Cd₃Pb₃S₂Se₄ (No. 156)
functional: HSE06
atomic volume: 32.5 Å³ per atom

Nb₂V₂PdIn (No. 35), -1.6% uniaxial strain parallel to [010]
functional: r2SCAN
atomic volume: 16.2 Å³ per atom

Hf₃SbN (No. 221)
functional: r2SCAN
atomic volume: 17.6 Å³ per atom

TaP (No. 189)
functional: r2SCAN
atomic volume: 17.9 Å³ per atom

MgHg4Zn3Te8 (P3m1)
functional: PET-MAD-S 1.6 (machine-learned potential)
atomic volume: 32.6 Å³ per atom

GeF₄ (No. 217), under 3 GPa
functional: r²SCAN+D3(BJ)
remark: doubtful: two programs disagree under rev-vdW-DF2
atomic volume: 12.9 Å³ per atom
measured: GeF4 (I-43m) at ambient pressure: volume 16.50 Å³/atom (diffraction)

ScGaAl₂N₄ (No. 65), under 6 GPa
functional: PBEsol
atomic volume: 9.2 Å³ per atom

CoPb₂ (No. 12)
functional: HSE03
remark: doubtful: it relaxed to a cell whose proportions differ from the given one's by over 8%
atomic volume: 24.5 Å³ per atom

ordered Mg₀.₂Cd₀.₈O (No. 87), -1% uniaxial strain parallel to [100]
functional: r2SCAN
atomic volume: 12.4 Å³ per atom

wolframite-type ScTaO4 (P2/c)
functional: PBEsol
atomic volume: 11.6 Å³ per atom

Na₂ScSbSe₄ (No. 10)
functional: r2SCAN
atomic volume: 24.5 Å³ per atom

MgCd₂ZnTe₄ (No. 160), ε_biax = -0.75% in the (0001) plane
functional: PBEsol
atomic volume: 32.1 Å³ per atom

Bi₃SbSeTe₅ (No. 6), ε_biax = -0.5% in the (001) plane
functional: rev-vdW-DF2
atomic volume: 33.2 Å³ per atom

Zr₂SiGeO₈ (No. 51)
functional: SevenNet-0 (machine-learned potential)
atomic volume: 11.0 Å³ per atom

MgHg2Be2S5 (I-4m2)
functional: PBEsol
atomic volume: 19.8 Å³ per atom

ordered MgS₀.₅Se₀.₅ (No. 15)
functional: PET-MAD-S 1.6 (machine-learned potential)
atomic volume: 19.1 Å³ per atom

Zr₂MnIn (No. 123), under 7.5 GPa
functional: HSE06
atomic volume: 19.8 Å³ per atom

ordered Mg₀.₇₅Zn₀.₂₅O (No. 47), ε_biax = -1% in the (100) plane
functional: PBEsol
atomic volume: 9.3 Å³ per atom

K₃TaSeTe₃ (No. 160), +0.5% uniaxial strain parallel to [0001]
functional: PBEsol
atomic volume: 36.4 Å³ per atom

Ba₃Sc₄O₉ (No. 148), ε_biax = -2% in the (0001) plane
functional: rigid-ion Morse (force field)
atomic volume: 14.2 Å³ per atom

NbSnPtTe₆ (No. 146), ε_biax = +1% in the (0001) plane
functional: r²SCAN+rVV10
atomic volume: 29.4 Å³ per atom

ordered Mg₀.₅Cd₀.₅Se (No. 156)
functional: PBEsol
atomic volume: 27.2 Å³ per atom

BaTi₄O₉ (No. 59)
functional: CHGNet 0.3.0 (machine-learned potential)
atomic volume: 12.8 Å³ per atom

TiSi3NbC5 (P3m1)
functional: MACE-MPA-0 (machine-learned potential)
atomic volume: 11.8 Å³ per atom

Cd₃BeS₂Te₂ (No. 6)
functional: MACE-MPA-0 (machine-learned potential)
atomic volume: 27.7 Å³ per atom

wurtzite ZnSe (P63mc), +1.5% uniaxial strain along [11-20]
functional: LDA
atomic volume: 22.0 Å³ per atom
measured: unstrained ZnSe (P63mc): volume 22.39 Å³/atom (diffraction)

TiCuB (No. 164)
functional: MACE-MPA-0 (machine-learned potential)
atomic volume: 11.5 Å³ per atom

C₁₈H₁₀Cl₂O₂S₂ (No. 2), +0.75% uniaxial strain parallel to [100]
functional: rVV10
atomic volume: 11.0 Å³ per atom
measured: unstrained C18H10Cl2O2S2 (P-1): volume 11.20 Å³/atom (130 K, diffraction)

hexagonal ZrO (No. 189)
functional: r2SCAN
atomic volume: 12.9 Å³ per atom
measured: ZrO (Fm-3m): volume 12.33 Å³/atom (diffraction)

K2NiF4-type Ca₂SiO₄ (No. 139)
functional: r2SCAN
atomic volume: 10.6 Å³ per atom
measured: Ca2SiO4 (P21/c): volume 12.37 Å³/atom (diffraction)

MgCd3Te4 (P-4m2)
functional: r2SCAN
atomic volume: 34.9 Å³ per atom

Al₃AsSb₂ (No. 8)
functional: r2SCAN
atomic volume: 22.1 Å³ per atom